{"formula": "MgScRhPd", "case": "slab model of the (110) surface, film thickness ~11 Å", "xc": "DFT-LDA", "density of states within about 0.2 eV of the Fermi level [states/eV per atom]": 0.514}
{"formula": "Na3Ca3AlP4", "sg": "#186", "case": "neutral native phosphorus interstitial, 44-atom supercell", "xc": "r2SCAN meta-GGA", "largest shift of a host atom [Å]": 1.031}
{"formula": "zirconium monochloride", "sg": "#164", "case": "two-dimensional structure, 1-layer-thick film", "xc": "rVV10", "cleavage energy [J/m2]": 0.34}
{"formula": "Mg2La3In", "sg": "C2/m", "case": "Cd substituting for In, 1 in 4", "xc": "r2SCAN meta-GGA", "substitution energy [eV]": 0.59}
{"formula": "Hf3Ti3CoSb2", "sg": "#189", "xc": "MACE-MPA-0 (machine-learned potential)", "formation energy [eV/atom]": -0.42}
{"formula": "Ca5Mg", "sg": "#187", "xc": "r2SCAN meta-GGA", "lattice constant a [Å]": 3.876, "lattice constant c [Å]": 18.47, "density [g/cm³]": 1.552, "mean distance to the nearest neighbour [Å]": 3.698, "shortest distance between two atoms [Å]": 3.520}
{"formula": "Y5BSe4", "sg": "#87", "case": "neutral vacant boron site, 40-atom supercell", "xc": "r2SCAN meta-GGA", "mean outward shift of the defect site's first shell of neighbours [Å]": 0.260, "largest shift of a host atom [Å]": 0.264}
{"formula": "ordered Ga0.75Al0.25As0.875Sb0.125", "sg": "#25", "case": "neutral vacant arsenic site (site 2 of 4), 32-atom supercell", "xc": "DD-PBE0", "remark": "doubtful", "net spin moment of the cell [μB]": 0.000, "largest spin moment on one atom [μB]": 0.000}
{"formula": "Cr4Al", "case": "slab model of the (110) surface, thickness ≈ 9 Å, indexed as {310} in the underlying cubic cell, Mo substituted for the outermost Cr", "xc": "rev-vdW-DF2", "work function [eV]": 3.91}
{"formula": "La4Po3Te", "sg": "#221", "xc": "rev-vdW-DF2", "formation energy [eV/atom]": -1.32}
{"formula": "triiron tetraselenide", "sg": "#148", "case": "aluminum at the iron position, substitution level 1/12", "xc": "DFT (PBEsol)", "density of states within about 0.4 eV of the Fermi level [states/eV per atom]": 0.707, "spin polarisation near the Fermi level [%]": -4.97, "net spin moment of the cell [μB]": 14.74, "largest spin moment on one atom [μB]": 1.639}
{"formula": "MgFeAlO4", "sg": "Imma", "xc": "DFT (PBEsol)", "largest spin moment on one atom [μB]": 3.914}
{"formula": "PtNi3GeSi3", "sg": "R3", "case": "neutral Si vacancy, 32-atom cell", "xc": "r2SCAN meta-GGA", "mean outward shift of the defect site's first shell of neighbours [Å]": -0.021, "largest shift of a host atom [Å]": 0.470}
{"formula": "iridium monoboride", "sg": "#194", "case": "oxygen at the boron position, substitution level 1/16", "xc": "DFT (PBEsol)", "density of states within about 0.4 eV of the Fermi level [states/eV per atom]": 0.266}
{"formula": "ordered In0.5Ga0.25Al0.25As", "sg": "#38", "xc": "DFT-LDA", "volume [Å³/atom]": 24.8}
{"formula": "Rb2LiVO4", "sg": "#36", "case": "neutral vacant rubidium site (7-fold site), 32-atom supercell", "xc": "DD-RSH-CAM", "calculated widest gap near the Fermi level [eV]": 3.455, "net spin moment of the cell [μB]": 1, "largest spin moment on one atom [μB]": 0.583, "experiment": "undoped Rb2LiVO4 (orthorhombic Cmc21): band gap 3.8 eV (powder, UV-vis-NIR diffuse reflectance)"}